| compound | space group | system | method | remark | result | measured |
|---|---|---|---|---|---|---|
| CoNiAgIr | Pmm2 | on the lattice of CoNiAgCu | r2SCAN | - | magnetic moment 0.83 Bohr magnetons per atom | - |
| Zr4AgGa | I422 | - | LDA | - | average DOS within approximately ±0.2 eV of the Fermi level 1.162 states/eV per atom | - |
| MgAl2S4 | R-3m | - | PET-MAD-S 1.6+D3(BJ) (machine-learned potential) | - | average lattice thermal conductivity at 300 K 18.37 W/mK; lattice contribution to the thermal conductivity normal to the c axis at 300 K 26.34 W/mK; c-axis κ_lat at 300 K 2.423 W/mK; average κ_L at 300 K (isotopically pure) 18.62 W/mK | - |
| tetragonal KNbO3 | - | - | SCAN | - | V/N 12.9 A^3/atom | volume = 12.98 Å³/atom (diffraction) |
| ordered Mg0.75Zn0.25O | P3m1 | ε_[0001] = -1%, uniaxial | r2SCAN | - | ΔE vs. the undeformed cell 0.609 meV atom⁻¹; tension-positive uniaxial stress -1.640 GPa | - |
| RbN3 | R-3m | - | HSE06 | - | V/N 24.0 A^3/atom | - |
| BaSrTa2N2S4 | I4mm | - | HSE06 | - | calculated band gap E_g 0.72 eV | - |
| GaAlN2 | R-3m | at 16 GPa | HSE06 | - | calculated smallest direct gap 4.864 eV | - |
| SnPtO4 | Cmmm | - | r2SCAN | doubtful: the gap is so narrow that the bands may be inverted | directionally averaged hole effective mass (harmonic mean) 1.539 mₑ | - |
| Ge4SnS3Se2 | Imm2 | - | PET-OMAD-S (machine-learned potential) | without LO-TO splitting | highest Γ-point phonon frequency 257 cm⁻¹ | - |
| TiNbIr6 | P4/mmm | - | HSE06 | - | average DOS within approximately ±0.2 eV of the Fermi level 0.320 states/eV per atom | - |
| CaPdCl5 | C2/c | - | SevenNet-0 (machine-learned potential) | - | min. optical phonon freq. at Γ (imag. as negative) -142.0 cm⁻¹ | - |
| Mg3PtGa3Ge2 | P-62m | - | r2SCAN | - | 300 K lattice-scattering resistivity in the basal plane 17.47 micro-ohm cm; ρ_c (phonon-limited, 300 K) 11.13 micro-ohm cm; dimensionless electron–phonon coupling λ_el-ph 0.258; mean free path of electrons at 300 K 16.73 nm | - |
| Li2SnO3 | Cmmm | - | HSE06 | - | distance from O to its farthest first-shell neighbor 2.153 Å | - |
| AgCo2BO4 | I-42m | - | LAK | not the ground state | maximum atom-resolved spin moment 2.640 μ_B | - |
| Mg4IrAuIn2 | P-6m2 | - | HSE06 | - | average DOS within approximately ±0.2 eV of the Fermi level 0.298 states/eV per atom | - |
| orthorhombic CsPbBr3 | Pnma | ε_[010] = +0.8%, uniaxial | PBEsol | without LO-TO splitting | highest Γ-point phonon frequency 145 cm⁻¹ | - |
| NaAl2BiO6 | R3 | - | LDA | - | directionally averaged hole effective mass (harmonic mean) 2.723 mₑ | - |
| BaAu2Sn2 | P21/m | - | LDA | - | calculated band gap E_g 0.00 eV | - |
| ScPtAgIn | F-43m | - | r2SCAN | doubtful: two programs disagree under PBEsol | bulk resistivity at room temperature 23.5 micro-ohm cm | - |
| ZrGa2 | Cmcm | - | r2SCAN | without LO-TO splitting | highest Γ-point phonon frequency 251 cm⁻¹ | - |
| LaBN2 | R-3m | - | MS2 | doubtful | directionally averaged hole effective mass (harmonic mean) 0.833 mₑ | - |
| TiCd2 | P6/mmm | - | PBEsol | - | Drude plasma frequency for light polarized in the basal plane 2.433 eV; ω_p ∥ c 5.528 eV; orientation-averaged ρλ product 11.18 10⁻¹⁶ Ω m²; basal-plane resistivity scaling figure of merit (ρ_0λ) 24.39 10⁻¹⁶ Ω m²; ρλ along the c-axis 5.368 10⁻¹⁶ Ω m²; ν (Hill average) 0.286 | - |
| InNbO4 | P2/c | +3% shear strain between [100] and [010] | CAM-B3LYP | - | calculated smallest direct gap 8.209 eV; ΔE vs. the undeformed cell 1.998 meV atom⁻¹; σ_shear 1.781 GPa | - |